First-principles data

With PBEsol, we obtain for rhombohedral CeLaH₄ in R3̄m an E_f of -0.59 eV per atom.
Calculations on GeSiC2 in P63mc (on the lattice of TiSiC2) with PBE yield an avg. NN distance rNN of 1.941 Å and an average of the 4 shortest interatomic distances from the Ge site of 1.997 Å.
Calculations on cubic HfO2 in Fm-3m with PBEsol yield a calculated energy gap of 3.64 eV. When HfO2 (P21/c) is measured, the band gap is 5.9 eV.
With PBE, we obtain for cubic Fe₇Co in Im3̄m a unit-cell parameter a of 5.700 Å, a ρ_calc of 8.067 g/cc and an avg. NN distance rNN of 2.468 Å.
Calculations on h-BN in P63/mmc (+1% biaxial strain in the (0001) plane, other dimensions held) with TPSS yield a conduction-band effective mass of 0.52 m0.
Calculations on cubic Ba₂ZnOsO₆ in Fm3̄m (at 3 GPa) with HSE03 yield a calculated energy gap of 0.00 eV.
Calculations on Cs2SnPbCl6 in P4/mmm (-2% biaxial strain in the (001) plane) with PBE yield a direction-averaged hole mass mh (harmonic mean) of 0.120 m0, an energy relative to the unstrained structure of 6.487 meV atom⁻¹ and a half-trace of the in-plane stress tensor (compression negative) of -1.538 GPa.
With PBEsol, we obtain for orthorhombic Cs₂CuNbSe₄ in Fddd (at 0.5 GPa) a d_max from Se to its first coordination shell of 2.415 Å and a relative volume change of -2.898 %.
With PBE, we obtain for a 2D sheet of TiSn₂S₆ (+0.75% biaxial strain in its plane) (remark: doubtful) a conduction-band effective mass of 0.87 m0.
Calculations on monoclinic Mo₄SSe₅Te₂ in Pm (-2.25% uniaxial strain along [010], other dimensions held) with LDA yield a conduction-band effective mass of 0.52 m0.
Calculations on hexagonal Ga₂NP in P6̄m2 (on the lattice of Al2NP) with rev-vdW-DF2 (remark: doubtful) yield an average DOS within approximately ±0.2 eV of the Fermi level of 0.074 states/eV per atom.
With AM05, we obtain for orthorhombic HfTaSi₂ in Pmmm (remark: doubtful: it includes the strain energy of another functional's geometry) an E_f of -0.44 eV per atom.